Computed values

Cr₂InB (P6₃/mmc, no. 194) was studied in DFT-HSE06 (remark: doubtful), where its volume equals 14.7 Å³/atom. Within DFT-PBEsol, ScGaF₆ (Fm3̄m, no. 225) is found to have a volume of 14.8 Å³/atom. Within PET-OMat-S (machine-learned potential), rhombohedral Bi (R3̄m, no. 166) (ε_biax = -1.6% in the (112̄0) plane) is found to have a volume of 35.9 Å³/atom. When unstrained Bi (R-3m) is measured, the volume is 35.38 Å³/atom (diffraction). SrMgIn₂Al (I4̄m2, no. 119) was studied in DFT-r2SCAN, where its volume equals 26.3 Å³/atom. YLu₂F₃Br₆ (C2/m, no. 12) (uniaxial strain ε = -0.5% along [001]) was studied in rVV10, where its volume equals 27.7 Å³/atom. Mn₂FeNi (Pmm2, no. 25) was studied in MEAM (force field), where its volume equals 11.9 Å³/atom. alpha-BeSO₄ was studied in DFT-PBEsol, where its volume equals 11.8 Å³/atom. When it is measured, the volume is 11.59 Å³/atom (diffraction). Within rMS-RPBEl, Rb2HOBr (P21/m) is found to have a volume of 30.7 Å³/atom. Within PET-OMat-S+D3(BJ) (machine-learned potential), NaH2N (P-421m) (-0.5% biaxial strain in the (001) plane) is found to have a volume of 9.4 Å³/atom. As measured, unstrained NaH2N (Fddd) has a volume of 11.79 Å³/atom (diffraction). Ba₃SrTa₂O₉ (P3̄m1, no. 164) (ε_biax = +1.2% in the (101̄0) plane) was studied in DFT-r2SCAN, where its volume equals 15.8 Å³/atom. Measurements on unstrained Ba3SrTa2O9 (P63/mmc) find a volume of 16.34 Å³/atom (diffraction). SrLaAg2Ge2 (P-3m1) was studied in DFT-r2SCAN, where its volume equals 25.0 Å³/atom. Within HSE12s, BaSrPt₂Ga₂Sn₄ (Amm2, no. 38) is found to have a volume of 24.6 Å³/atom. Within N12, Ir3ZnGa2 (P4/mmm) is found to have a volume of 13.7 Å³/atom. BaSr₃Hf₄O₁₂ (P4/mmm, no. 123) was studied in DFT-r2SCAN, where its volume equals 14.1 Å³/atom. RuCu4Al5 (P4/mmm) was studied in MACE-MPA-0 (machine-learned potential), where its volume equals 13.3 Å³/atom. Within r2SCAN+SOC, ordered Cd₀.₇₅Hg₀.₂₅O (Pm3̄m, no. 221) is found to have a volume of 13.4 Å³/atom. Within DFT-r2SCAN, Ba₃SrHf₂S₈ (C2, no. 5) is found to have a volume of 30.4 Å³/atom. CaLaAgCu (F4̄3m, no. 216) was studied in r2SCAN-L, where its volume equals 25.0 Å³/atom. Within PBEsol0+SOC, Cu₂GaAlS₃Se (P1, no. 1) is found to have a volume of 18.9 Å³/atom. Within SevenNet-0 (machine-learned potential), MgSc2CSn (P4/mmm) is found to have a volume of 18.2 Å³/atom. Within DFT (LDA), r-BN (R3m) (at 4 GPa) is found to have a volume of 7.9 Å³/atom. In the lab, BN (F-43m) at ambient pressure shows a volume of 5.91 Å³/atom (diffraction). Ga (R3̄m, no. 166) (at 3 GPa) was studied in MS-PBEl, where its volume equals 20.8 Å³/atom. In the lab, Ga (Cmcm) at ambient pressure shows a volume of 18.68 Å³/atom (257 K, diffraction). Within HISS, Ti6Ga2C (P4/mmm) is found to have a volume of 14.9 Å³/atom. AgCoSeS (Cm, no. 8) was studied in MACE-MPA-0+D3(BJ) (machine-learned potential), where its volume equals 17.7 Å³/atom.